Computed values

compound & symmetry & system & method & result & experiment \\
\hline
orthorhombic calcium manganese oxide (CaMnO3) & Pnma & - & r2SCAN+U & compression modulus 194 GPa & bulk modulus 195 GPa (orthorhombic perovskite, 300 K, synchrotron powder XRD in diamond anvil cell) \\
V3Ni2SiO & Fd-3m & - & r2SCAN & formation enthalpy -1.01 eV/atom & - \\
cubic Y-Mg compound YMg2 & Fd-3m & - & r2SCAN & current spin polarization (I_maj − I_min)/(I_maj + I_min) 0.00 %; lowest intraband plasma frequency over all polarization directions 3.77 eV; maximum directional plasma frequency ω_p,max 3.77 eV; product of bulk resistivity and electron mean free path 13.6 10⁻¹⁶ Ω m²; ρ_0λ along the optimal transport axis 13.6 10⁻¹⁶ Ω m²; resistivity × electron MFP, worst axis 13.6 10⁻¹⁶ Ω m² & - \\
cubic scandium indium oxide (Sc3InO6) & Ia-3 & wavelength: 193, thickness: 1200, diameter: 40, bias: 3, gap: HSE06, bands: semilocal & a photodiode's simulation (drift-diffusion, with HSE06's gap and AMSET on r2SCAN's bands) & photodiode 3 dB bandwidth 16.53 GHz; photodiode quantum efficiency (QE) at 193 nm 100 %; bandwidth-efficiency product (BEP) 16.53 GHz; photocurrent density at saturation 2820.8 A/cm² & - \\